Computed values

Formula  Symmetry  System  Method  Remark  Result  expt.
1T-TiSe2  -  at 4 GPa, started as P-3c1  rev-vdW-DF2  -  average volume per atom 19.8 Å³/atom  TiSe2 (P-3m1) at ambient pressure: volume 21.80 Å³/atom (diffraction)
YFe2GeP  I4mm  +2.4% uniaxial strain along [110]  PBEsol  -  average volume per atom 14.6 Å³/atom  -
Nb2MoPt  P4/mmm  -  GAM  -  average volume per atom 16.9 Å³/atom  -
Ta3Ni  Pm-3n  on the lattice of Ta3Pd  AM05  -  total magnetic moment per atom 0.00 μ_B/atom  -
ReMo3S2Se4Te2  P3m1  -  HSE06+D3(BJ)  -  near-Fermi-level density of states (DOS, window half-width ≈ 0.4 eV) 0.174 states/eV per atom  -
Ta15Co  Cmmm  -  r2SCAN  -  near-Fermi-level density of states (DOS, window half-width ≈ 0.4 eV) 1.105 states/eV per atom  -
Co2PdNi4  I4mm  -  MACE-MPA-0 (machine-learned potential)  -  average volume per atom 11.7 Å³/atom  -
MoRhCu4  F-43m  -  SevenNet-l3i5 (machine-learned potential)  -  minimum optical phonon frequency ω_min at the Γ point (imaginary modes negative) 79.53 cm-1  -
Cr3PtAu4  P2/m  -  HSE06  -  calculated band gap Eg 0.00 eV  -
Xe  P63/mmc  -  HSE06+D3  -  calculated smallest valence-to-conduction band gap at the same k-point 7.382 eV; direction-averaged hole mass mh (harmonic mean) 2.220 m_0  Xe (Fm-3m): band gap 9.28 eV (experimental value quoted from Haensel et al.)
Sc4N2Te3  Pnma  +3% uniaxial strain along [100]  GW (G₀W₀@PBE)  -  calculated smallest valence-to-conduction band gap at the same k-point 2.008 eV  -
Sb2CuCS2  P3m1  -  PBEsol  -  average volume per atom 18.3 Å³/atom  -
ordered Al0.25In0.5Ga0.25P0.75Sb0.25  Pm  -  WC  -  calculated band gap Eg 0.43 eV  -
C12H9NOS2  P21/c  -  HSE06+D3  -  conduction-band effective mass 3.74 m_0  -
RbTaBr6  R-3m  -  SCAN  -  conduction-band effective mass 2.17 m_0  -
SiO2  P6322  -2.4% uniaxial strain along [0001], other dimensions held  r2SCAN  -  conduction-band effective mass 0.57 m_0  SiO2 (amorphous): electron mass 0.5 m_e (film, tunnelling effective mass, thermally grown thin oxide, Fowler-Nordheim tunnelling)
LaAlO  P4/nmm  -  PBEsol  -  near-Fermi-level density of states (DOS, window half-width ≈ 0.2 eV) 0.552 states/eV per atom  -
KInS2  Pna21  -  revPBE0  -  calculated smallest valence-to-conduction band gap at the same k-point 3.917 eV  -
TaCo2  Fd-3m  -  HSE06  -  total magnetic moment per atom 0.72 μ_B/atom  -
ordered AlSeBr0.25Cl0.25I0.5  P1  -  rev-vdW-DF2  doubtful: it relaxed to a cell whose proportions differ from the given one's by over 8%  conduction-band effective mass 0.40 m_0  -
Na2ZnBr4  Cmmm  +2% biaxial strain in the (001) plane, other dimensions held  HSE06  -  calculated smallest valence-to-conduction band gap at the same k-point 4.457 eV; energy difference ΔE with respect to the unstrained lattice 1.881 meV per atom; mean in-plane stress σ∥ (positive = tensile) 0.651 GPa  -
UPd2Si2  I4/mmm  +3.6% biaxial strain in the (001) plane, other dimensions held  MS1  -  total magnetic moment per atom 0.00 μ_B/atom  -
Y3ZnN  P4/mmm  -  WC  -  calculated band gap Eg 0.00 eV  -
TiTa2Al2  P4/mbm  -  PBEsol  -  C33 233.4 GPa; C44 143.4 GPa; Poisson's ratio from the Hill-averaged bulk and shear moduli 0.234; aggregate compressional wave velocity VP 5.678 km/s; vt (polycrystal) 3.346 km/s; Debye temperature (elastic) 433.2 K  -
orthorhombic MgSiN2  Pna21  -  LAK  -  conduction-band effective mass 0.37 m_0  -
MoCo5Al2  R-3m  -  PBEsol  doubtful  heat of formation -0.20 eV atom⁻¹  -
Co2Ag3Al3  P4/mmm  -  PET-OMat-S (machine-learned potential)  -  bulk modulus 114 GPa  -
PbMgS2  P3m1  at 2 GPa  GLLB-SC  -  direction-averaged hole mass mh (harmonic mean) 0.676 m_0  -
ordered ScSi0.25Ge0.75  Cm  Cm order  PET-OMAD-S (machine-learned potential)  -  average volume per atom 18.3 Å³/atom  -
ZnSe  P63mc  -2.4% uniaxial strain along [11-20], other dimensions held  PBEsol  -  energy difference ΔE with respect to the unstrained lattice 4.435 meV per atom; uniaxial normal stress (compression negative) -2.679 GPa  -
Ba2In2O5  Ima2  -  r2SCAN  -  conduction-band effective mass 0.27 m_0  -
Mn2Au3  I4/mmm  -  PBEsol  -  bulk modulus 146 GPa  -